## Rb$_4$Au$_7$Sn$_2$ (R-3m)
DFT-PBE results
mean density of states in a window of roughly ±0.4 eV centred on E$_F$: 0.265 states/eV per atom

## Li$_4$Na$_2$HgPb (P4/mmm), neutral Li$_\text{Hg}$, 32-atom supercell, elemental reference states
DFT (r2SCAN) results
ΔE$_f$: 1.04 eV

## HfSnS$_2$Se$_2$ (P3m1), neutral Sn$_\text{S}$ (next to 3 Sn), 24-atom supercell, elemental reference states
PBE+D3(BJ) results
ΔE$_f$: 1.89 eV

## AcOBr (P4/nmm)
PBE0 results
calculated bandgap: 6.20 eV

## Si, (111) surface plane, film thickness: 9.4 Å, termination: H
DFT-PBEsol results
electron affinity: 3.79 eV

## Ca$_3$SiO (Imma)
DFT-PBE results
unit-cell parameter a: 6.674 angstrom
b lattice parameter: 9.442 angstrom
c-axis length: 6.706 angstrom
measured: a = 6.67, b = 9.43, c = 6.67 Å (powder X-ray diffraction, on the paper's own axes)

## low kalsilite (KAlSiO$_4$), neutral V$_\text{Al}$, 42-atom supercell
DFT-PBEsol results
average outward breathing displacement of the defect's nearest neighbours: 0.284 angstrom
largest atomic shift in the host crystal: 0.404 angstrom

## TiAsCl, sheet
DFT-PBEsol results
remark: doubtful
valence band maximum below the vacuum level: 4.99 eV

## InGaAlAs$_3$, (100) film, ~8 Å thick ({100} of the parent tetragonal lattice), outermost As replaced by P
DFT (LDA) results
valence band maximum below the vacuum level: 5.26 eV

## Mo2SSe3 (P-6m2), P substituting for S, 1 in 6
DFT (LDA) results
remark: doubtful: it includes the strain energy of another functional's geometry
substitution energy E$_{sub}$: 1.62 eV

## ZrTiS4 (Pmmn), Bi substituting for Ti, 1 in 4
DFT-PBE results
remark: doubtful
c-axis length: 17.65 angstrom
relative change in volume per atom: 4.446 %

## Ru$_4$GeSi$_3$ (R3), Mn$_\text{Ru}$ (next to 1 Ge, 6 Ru and 6 Si), 6.25% Mn doping
DFT-PBE results
total magnetic moment per cell: 1 Bohr magnetons
maximum site-projected spin moment: 1.080 Bohr magnetons

## alpha-quartz GeO$_2$
DFT (r2SCAN) results
unit-cell parameter a: 4.988 angstrom
c-axis length: 5.680 angstrom
measured: a = 4.987, c = 5.652 Å (alpha-quartz type, 300 K, diffraction)

## In$_2$GaAl$_3$P$_3$As$_3$ (Cm)
hybrid DFT (HSE06) results
calculated bandgap: 2.14 eV

## γ-InSe (R3m), sheet, 1 monolayer
optB88-vdW results
orientationally averaged effective hole mass (harmonic average): 3.715 mₑ

## 2H-SnS$_2$, sheet, 1 monolayer
PBE+D3(BJ) results
calculated lowest direct band-gap energy E$_{dir}$: 1.850 eV
measured: bulk SnS2 (CdI2 type (C6), P-3m1): smallest direct gap = 2.88 eV (direct transition, optical absorption)

## Ga$_5$BAs$_6$ (Pmm2), Se$_\text{As}$ (site 4 of 4), substituted fraction x = 1/12
MACE-MPA-0 (machine-learned potential) results
substitution energy E$_{sub}$: -0.15 eV

## CoCuSn (P63/mmc), (11-20) surface, 6.4 Å film
DFT-PBE results
remark: doubtful: it includes the strain energy of another functional's geometry
surface energy: 1.04 J/m2

## ScZrGa$_2$ (Pmmm), (110) surface plane, 9.6 Å thick layer
DFT-PBEsol results
mean nearest-neighbour distance: 2.842 angstrom
film thickness (nucleus to nucleus): 7.391 angstrom
closest atom–atom distance: 2.811 angstrom

## BiSbS$_3$ (C2/m), sheet, N = 2 layers
PBEsol+D3 results
m$_e$*: 0.14 mₑ

## TiV$_2$NbSi$_4$ (Pmm2)
DFT-PBEsol results
mean density of states in a window of roughly ±0.4 eV centred on E$_F$: 0.631 states/eV per atom

## CdHg$_2$STe$_2$ (P3m1)
Stillinger-Weber (force field) results
G$_{VRH}$: 18.76 GPa
E$_{Hill}$: 49.67 GPa
single-crystal elastic constant C11: 71.50 GPa
single-crystal elastic constant C12: 32.88 GPa
single-crystal elastic constant C13: 33.34 GPa
single-crystal elastic constant C33: 81.89 GPa

## TaTi$_3$Si$_3$Ge (Pmm2), neutral Ta$_\text{Ge}$, 32-atom supercell, elemental reference states
DFT (r2SCAN) results
ΔE$_f$: 0.73 eV

## Ga$_2$Al$_2$BP$_5$ (Cm), neutral V$_\text{P}$ (next to 3 B and 1 Ga), 30-atom supercell
DFT-PBE results
total magnetic moment per cell: 0.913 Bohr magnetons
maximum site-projected spin moment: 0.127 Bohr magnetons